First-principles data

[DFT-r2SCAN] SrCu₂GeSe₄ (Ama2), (011) surface plane (remark: may be polar): surface energy = 0.47 J/m²
[DFT-r2SCAN] spinel AgIn₅S₈, (100) surface plane: surface energy = 0.38 J/m²
[DFT-r2SCAN] Ba₃Sn₅ (Cmcm): shear modulus = 20 GPa, Young's modulus = 50 GPa
[DFT-r2SCAN] Zr₇AlC₈ (Fm3̄m), no spin: energy of formation = -0.74 eV per atom
[DFT-r2SCAN] rock-salt NiO: volume = 9.0 Å³ per atom [experiment: volume = 9.11 Å³/atom (diffraction)]
[DFT-r2SCAN] Nd₆₃Sc (Fm3̄m): density = 6.71 g/cm³, energy above competing phases = 17 meV/atom, states at Fermi level = 1.33 per eV per atom
[r2SCANh] BaMg15C8 (F-43m): volume = 14.4 Å³ per atom
[DFT-PBEsol] Ti2VMo2 (R-3m): bulk modulus = 183 GPa
[DFT-r2SCAN] Mg2ZnO3 (Cmc21): energy of formation = -2.47 eV per atom
[DFT-r2SCAN] NaLi₂AsO₄ (Pmn2₁): depth of the self-trapped hole's level = 2.40 eV, hole self-trapping energy = 0.956 eV
[DFT-r2SCAN] GaAlO2 (R-3m): energy of formation = -2.41 eV per atom
[DFT-r2SCAN] Er₆MnBi₂ (P6̄2m) (remark: 4f moments left out): net moment = 0.11 μB per atom
[DFT-r2SCAN] Ba8InRh7F40 (P-1): density = 5.55 g/cm³, energy above competing phases = 70 meV/atom, cohesive energy = 4.55 eV/atom
[DFT-r2SCAN] ScPdPt₆ (P4/mmm), Cl at an interstitial site: binding energy of one added Cl atom = -4.69 eV, volume that one added Cl atom takes up = 23.8 Å³, change of the cell's net moment with one Cl atom added = 0.00 μB
[r2SCAN+rVV10] Mg₄Al (C2/m), (001) surface plane: work function = 3.78 eV
[DFT-HSE06] Pd(IO₃)₂ (Pbca): calculated band gap = 2.85 eV
[DFT-r2SCAN] Li₄F₃ (P4/nmm): density = 1.85 g/cm³, energy above competing phases = 87 meV/atom, cohesive energy = 3.91 eV/atom, states at Fermi level = 0.07 per eV per atom
[r2SCAN+rVV10] Sc3GaC3 (Pmma): bulk modulus = 106 GPa
[DFT-r2SCAN] PbTa₃S₆ (P6₃/mcm): elongation of the equilibrium shape = 1, share of the equilibrium shape on its main form of face = 60 %, mean surface energy of the equilibrium shape = 0.55 J/m²
[r2SCAN, against HSE06's band edges] Ga4TiO8 (C2/m), interstitial N: defect's donor level, below the conduction-band bottom = 1.66 eV, defect's acceptor level, above the valence-band top = 2.72 eV, defect's deepest level, from the nearer band edge = 1.85 eV
[HSE06+D3] ordered LiMg₀.₅Cd₀.₅P (P4̄m2): calculated least direct gap = 2.20 eV, calculated band gap with spin-orbit coupling = 1.96 eV, density = 3.41 g/cm³, energy above competing phases = 1 meV/atom
[r2SCAN+rVV10] ScTaC (P3m1), (0001) surface plane: surface energy = 1.89 J/m²
[DFT-r2SCAN] orthorhombic perovskite SrRhO₃, neutral O vacancy: change of the net moment by a vacancy = -0.01 μB
[DFT-r2SCAN] Sr₂Ga₂O₅ (Pbca), (100) surface plane: ionization potential = 5.01 eV